Crystal, Symmetry, Case, experimental value, Method, Result
alpha-Cr2O3, -, -, band gap = 3.35 eV, HSE, computed bandgap energy 4.5 eV
AlTiS3, C2/m, -, -, r2SCAN+U+rVV10, formation enthalpy -1.4 eV per atom
FeCoP, P-62m, -, -, r²SCAN, shear modulus of elasticity 110 GPa; Young's modulus 278 GPa
La2TcO5, "P2_1/c, no. 14", -, -, HSE, magnetization M 0.0 μB/atom
Ru3H, "P6_3/mmc, no. 194", -, -, r²SCAN, B_0 323 GPa
Be13Si2P6, I-43m, "ion: Be, by: vacancy, directions: 1", -, a learned potential (on structures that it relaxed and DFT didn't), MLIP migration energy for vacancy-mediated Be diffusion along the most favorable pathway 0.72 eV
1T-CoSe2, -, -, CoSe2 (Pa-3): volume = 16.76 Å³/atom (diffraction), r2SCAN+rVV10, V/N 18 Å3/atom
Sc3Sn4B, "P1, no. 1", -, -, r²SCAN, formation enthalpy -0.5 eV per atom
DyFeO3, "R3c, no. 161", -, "DyFeO3 (perovskite, Pnma): density = 7.82 g/cm³ (from unit-cell volume)", r²SCAN, density 7.65 g/cm3
Zr3O, "R-3m, no. 166", -, -, r²SCAN, formation enthalpy -1.5 eV per atom
Cd3BeTe4, "Pmn2_1, no. 31", -, -, AMSET (on r2SCAN's bands), μ_e in the photovoltaic cell 405.9 cm²/Vs; μ_p in the cell 47.3 cm²/Vs
Fe3Mo5O12, "P1, no. 1", -, -, r2SCAN+U, maximum local moment m_max 3.86 μ_B; saturation magnetic polarisation J_s 0.31 T